Simulation summary

face-centered cubic Ir / r2SCAN / EPC constant λ: 0.430 / electron mean free path at 300 K: 8.494 nm; vs experimental value: electron–phonon coupling constant = 0.34 (by McMillan's formula)
bcc Ta / PBEsol (remark: doubtful) / EPC constant λ: 0.939; vs experimental value: electron–phonon coupling constant = 0.73 (tunnelling)
B1 ScSb, external pressure of 3 GPa / PBEsol / EPC constant λ: 0.116 / electron mean free path at 300 K: 26.65 nm
B2 PdCu in Pm-3m, at 5 GPa / r2SCAN / EPC constant λ: 0.095 / electron mean free path at 300 K: 35.83 nm
hexagonal MoP, -0.75% [1-100] uniaxial strain / PBEsol / EPC constant λ: 0.267 / electron mean free path at 300 K: 11.33 nm
CrB-type NbB in Cmcm, No. 63, applied [010]–[001] shear of +1.12% / PBEsol / EPC constant λ: 0.231 / electron mean free path at 300 K: 16.93 nm
CrB-type VB / PBEsol / EPC constant λ: 0.185 / electron mean free path at 300 K: 15.41 nm
beta-LiAl, +2% strain along [110], no Poisson relaxation / r2SCAN / EPC constant λ: 0.224 / electron mean free path at 300 K: 16.54 nm
A15 Nb3Ir / PBEsol / EPC constant λ: 0.667 / electron mean free path at 300 K: 3.868 nm
antiperovskite Ca3GeN / PBEsol / EPC constant λ: 0.422 / electron mean free path at 300 K: 3.517 nm
rock-salt ScS in Fm-3m / PBEsol (remark: doubtful) / EPC constant λ: 0.784; vs experimental value: electron–phonon coupling constant = 0.61 (rocksalt, ceramic, by McMillan's formula, specific heat with McMillan formula)
rock-salt TiN in Fm-3m, No. 225 / r2SCAN / EPC constant λ: 0.759 / electron mean free path at 300 K: 3.715 nm
B2 ScAg in Pm-3m, No. 221, external pressure of 7.5 GPa / PBEsol / EPC constant λ: 0.395 / electron mean free path at 300 K: 4.872 nm
B2 InPd / PBEsol / EPC constant λ: 0.552 / electron mean free path at 300 K: 7.828 nm
NiAs-type PdSb / PBEsol (remark: doubtful) / EPC constant λ: 0.522
hcp Y in P63/mmc, +1.5% biaxial strain in the (11-20) plane / PBEsol / EPC constant λ: 0.681 / electron mean free path at 300 K: 2.041 nm; vs experimental value: unstrained Y (α, P63/mmc): electron–phonon coupling constant = 0.3
body-centered cubic V, +1.5% [001] uniaxial strain / PBEsol (remark: doubtful) / EPC constant λ: 1.588; vs experimental value: unstrained V (bcc, Im-3m): electron–phonon coupling constant = 0.6
L12 NbRh3, cell parameters taken from HfRh3 / r2SCAN / EPC constant λ: 0.285 / electron mean free path at 300 K: 11.26 nm
cubic TiC / r2SCAN / EPC constant λ: 0.207 / electron mean free path at 300 K: 23.19 nm
NaCl-type LaSe / PBEsol / EPC constant λ: 0.370 / electron mean free path at 300 K: 6.864 nm; vs experimental value: electron–phonon coupling constant = 0.42 (by McMillan's formula, quoted in Table S2 with specific-heat data)
fcc Pt / r2SCAN / EPC constant λ: 0.704 / electron mean free path at 300 K: 5.012 nm; vs experimental value: electron–phonon coupling constant = 0.6 (empirical, from tunnelling, Tc and specific heat)
cubic Na in Im-3m, No. 229, applied [110]–[001] shear of +4.5% / PBEsol / EPC constant λ: 0.186 / electron mean free path at 300 K: 38.22 nm; vs experimental value: unstrained Na (Im-3m): electron–phonon coupling constant = 0.16 (recommended thermodynamic lambda)
B2 MgSc in Pm-3m, No. 221 / r2SCAN / EPC constant λ: 0.314 / electron mean free path at 300 K: 5.414 nm
cubic lanthanum telluride (LaTe) in Fm-3m, No. 225, cell parameters taken from InTe / PBEsol / EPC constant λ: 0.370 / electron mean free path at 300 K: 7.928 nm
C15 Pt2La in Fd-3m / PBEsol / EPC constant λ: 0.205 / electron mean free path at 300 K: 9.837 nm
C54 TiSi2 in Fddd, +1% biaxial strain in the (001) plane / PBEsol / EPC constant λ: 0.285 / electron mean free path at 300 K: 11.79 nm
TiW7 in Im-3m / r2SCAN (remark: doubtful) / EPC constant λ: 0.170
cubic indium telluride (InTe) in Fm-3m, No. 225 / r2SCAN / EPC constant λ: 0.801 / electron mean free path at 300 K: 5.201 nm; vs experimental value: electron–phonon coupling constant = 0.63 (cubic rocksalt, by McMillan's formula, specific heat with McMillan formula)
B2 YRh / r2SCAN / EPC constant λ: 0.104 / electron mean free path at 300 K: 25.68 nm
bcc Li / PBEsol / EPC constant λ: 0.456 / electron mean free path at 300 K: 11.48 nm; vs experimental value: Li (phase not stated): electron–phonon coupling constant = 0.45 (point-contact (transport-like) lambda, free-electron model, point-contact spectroscopy)
blue gold (AuIn2), external pressure of 2 GPa / PBEsol / EPC constant λ: 0.359 / electron mean free path at 300 K: 16.95 nm
B2 IrAl in Pm-3m, No. 221 / r2SCAN / EPC constant λ: 0.098 / electron mean free path at 300 K: 122.6 nm